Cu5 Mo2 Ti3 (space group P3m1), at 5 gigapascals / PBEsol / volume 13.4 Å³ per atom
cubic BaTiO3 (space group Pm-3m), +0.75% biaxial strain in the (001) plane / PET-MAD-S 1.6 (machine-learned potential) / volume 12.9 Å³ per atom; vs lab value: unstrained BaTiO3 (Pm-3m): volume 12.86 Å³/atom (diffraction)
Au1 Sc1 Se2 (space group P3m1), under biaxial strain of -1.2% in the (11-20) plane / PBEsol / lattice constant a 4.251 Å / lattice constant c 6.128 Å / density 6.845 g/cm³ / mean distance to the nearest neighbour 2.589 Å / shortest distance from Se to its first shell of neighbours 2.557 Å / longest distance from Se to its first shell of neighbours 2.646 Å
Zn2SeTe (space group P3m1) / PBEsol / lowest optical phonon at the zone centre (negative if imaginary) 43.92 cm⁻¹
cesium scandium molybdate (space group P-3m1), under uniaxial strain of -0.5% in the [1-100] direction / PBE / energy relative to the unstrained cell 0.085 meV/atom / uniaxial stress, positive in tension -0.303 GPa
Fe1 Pt3 (space group P4/mmm) / PBEsol / lattice constant a 3.866 Å / lattice constant c 3.825 Å / density 18.62 g/cm³ / mean distance to the nearest neighbour 2.719 Å / shortest distance from Fe to its first shell of neighbours 2.719 Å / longest distance from Fe to its first shell of neighbours 2.734 Å; vs lab value: Fe1 Pt3 (isoferroplatinum, Pm-3m): density 18.41 g/cm³ (calculated from X-ray cell)
SnZn6SeTe6 (space group Cm) / PBE / formation energy -0.37 eV per atom
Au1 I1 Te2 (space group Pmma), under biaxial strain of +2.4% in the (001) plane / PBE (remark: doubtful) / density of states within about 0.2 eV of the Fermi level 0.137 states/eV per atom